C8H6Cd2I4N4 (P21/c): theory against experiment

Volume
- calculated, r2SCAN+rVV10: 16.24 Å³/atom
- experiment: 16.58 Å³/atom (223 K, diffraction)